Compound	Space group	Case	lab value	Functional	Remark	Result
molybdenum tungsten sulfide MoWS4	P-6m2	(0001) in-plane biaxial strain of +0.8%	-	rev-vdW-DF2	-	strain perpendicular to the (0001) plane -0.335 %
In4PO4I	C2/m	-	-	MACE-MPA-0 (machine-learned potential)	without LO-TO splitting	highest-frequency Γ mode without LO–TO splitting 559 cm⁻¹
BC8 elemental silicon	-	-	bulk modulus = 117 GPa (Si-III (bc8), pressure derivative fixed at 5, compression)	PET-OMat-S (machine-learned potential)	-	bulk elastic modulus 82 GPa
ScGa3O6	Cm	+3% biaxial strain in the (001) plane	-	GGA-PBEsol	doubtful	harmonic average of the effective mass of holes over crystal directions 2.538 m_0
SbScS2Te	Imm2	-	-	PET-OMAD-S (machine-learned potential)	without LO-TO splitting	highest-frequency Γ mode without LO–TO splitting 335 cm⁻¹
TaNbN2	Pmmn	at 2.5 GPa	-	r2SCAN+rVV10	-	electronic DOS in a window of about ±0.2 eV centered on the Fermi energy 0.396 states/eV per atom
tungsten monophosphide	P-6m2	-	-	revPBE	-	formation energy -0.38 eV atom⁻¹
W2MoO9	P-3m1	+1.2% biaxial strain in the (11-20) plane	-	HSE06@PBE	-	calculated Eg 1.95 eV
SnSi3O8	Pmmm	(001) in-plane biaxial strain of -1%	-	rigid-ion Morse (force field)	-	ΔE vs. the undeformed cell 4.068 meV/atom; ⟨σ∥⟩ (tension positive) -7.210 GPa
Pb3ZrHfSnO9	Pm	uniaxial strain ε = +1% along [100]	-	GGA-PBEsol	-	longest Hf bond length in the first coordination shell 2.199 Å; ⟨ε⊥⟩ -0.246 %
titanium ruthenium iridium oxide TiRuIr2O8	Cmm2	uniaxial strain ε = +1.6% along [010]	-	GGA-PBEsol	-	electronic DOS in a window of about ±0.4 eV centered on the Fermi energy 0.494 states/eV per atom
calcium cobalt fluoride CaCoF4	Cmmm	-	-	GGA-PBEsol	-	largest local spin magnetic moment μ_spin 2.626 Bohr magnetons
InGaP2	P3m1	+1.5% shear strain between [11-20] and [1-100]	unstrained InGaP2 (alloy, F-43m): highest zone-centre phonon = 372 cm⁻¹ (infrared transmission)	CHGNet 0.3.0+D3(BJ) (machine-learned potential)	without LO-TO splitting	highest-frequency Γ mode without LO–TO splitting 307 cm⁻¹
LiInO2	P63/mmc	-	-	GGA-PBEsol	-	average electron effective mass 0.32 m_0
Hg2ZnTe3	C2	+2% biaxial strain in the (001) plane, other dimensions held	-	GGA-PBE	doubtful	harmonic average of the effective mass of holes over crystal directions 0.552 m_0
HgZn3SeTe3	P3m1	at 3 GPa	-	Stillinger-Weber (force field)	-	atomic volume 26.7 A^3/atom